DFT results

CuPtPS₂ in Cmc2₁ was studied in hybrid DFT (HSE06), where its theoretical electronic band gap equals 0.71 eV.
In the lab, GaSe (P63/mmc) shows a band gap of 2.0 eV. Within hybrid DFT (HSE06), beta-GaSe in P63/mmc is found to have a theoretical electronic band gap of 1.89 eV.
In the lab, CaTe (Fm-3m) shows an optical gap of 4.1 eV. Within HSE06+D3, rock-salt CaTe in Fm-3m is found to have a theoretical electronic band gap of 2.13 eV.
Sm₃BiO₆ in Ia-3 was studied in DFT (r2SCAN) (remark: 4f levels left out), where its theoretical electronic band gap equals 2.82 eV.
Within hybrid DFT (HSE06), PrBi₂AuO₄ in P4/mmm (remark: 4f levels left out) is found to have a theoretical electronic band gap of 1.17 eV.
Within hybrid DFT (HSE06), TaIr₈As₂₃ in Pm is found to have a theoretical electronic band gap of 0.92 eV.
Within hybrid DFT (HSE06), Ca2Ga2O5 in Ima2 is found to have a theoretical electronic band gap of 4.02 eV.
TbO(NO₃) in P-42₁m was studied in hybrid DFT (HSE06) (remark: 4f levels left out), where its theoretical electronic band gap equals 5.22 eV.
Measurements on SiSe2 (phase not stated) find a band gap of 2.4 eV. Within hybrid DFT (HSE06), SiSe₂ in P-3m1 is found to have a theoretical electronic band gap of 0.98 eV.
KSrBiHfO₆ in F-43m was studied in hybrid DFT (HSE06), where its theoretical electronic band gap equals 3.24 eV.
As measured, TeO2 (P41212) has a band gap of 3.69 eV (powder, 295 K, diffuse reflectance). Within hybrid DFT (HSE06), α-TeO2 in P41212 is found to have a theoretical electronic band gap of 4.15 eV.
Hf₂BBi in P6₃/mmc was studied in DFT (r2SCAN), where its theoretical electronic band gap equals 0.00 eV.